Calculated properties

Crystal, Symmetry, Method, Incompressibility [GPa], experimental value
Au₂GeSeS₂, Cmc2₁, r2SCAN+rVV10, 27, -
NaAgGa₂O₄, I4̄, r²SCAN, 96, -
Cu₃TiSe₄, P4̄3m, r²SCAN, 32, -
AsTeBr, C2/m, r2SCAN+rVV10, 26, -
Ga₂Te₂Se, Imm2, r2SCAN+rVV10, 31, "Ga2Te2Se (defect zincblende, semi-periodic 2D vacancy structures, F-43m): bulk modulus 40.5 GPa (powder, 300 K, high-pressure X-ray diffraction in diamond anvil cell)"
KNa3Al4Si4O16, P21, r2SCAN+rVV10, 53, "KNa3Al4Si4O16 (nepheline, hexagonal, P63): bulk modulus 49.3 GPa (298 K, adiabatic, Hill average of single-crystal stiffnesses, ultrasonic pulse)"
ordered ZnTe₀.₂₅Se₀.₇₅, R3m, r²SCAN, 60, -
ordered MoTe₀.₅S₁.₅, P3m1, r2SCAN+rVV10, 54, -
As₂Te₂Se, R3̄m, r²SCAN, 25, -
RbInTe₂, I4/mcm, r2SCAN+rVV10, 21, -
Fe2Al3, I4/mmm, r²SCAN, 124, -
RbK2Ag3Sb2, R-3m, r2SCAN+rVV10, 24, -
ReMnIr₆, P4/mmm, r²SCAN, 328, -
CoV₃O₈, Iba2, r2SCAN+U, 122, -
ZrNb₇, R3̄m, r²SCAN, 158, -
Ga4VO8, C2/m, r2SCAN+U, 175, -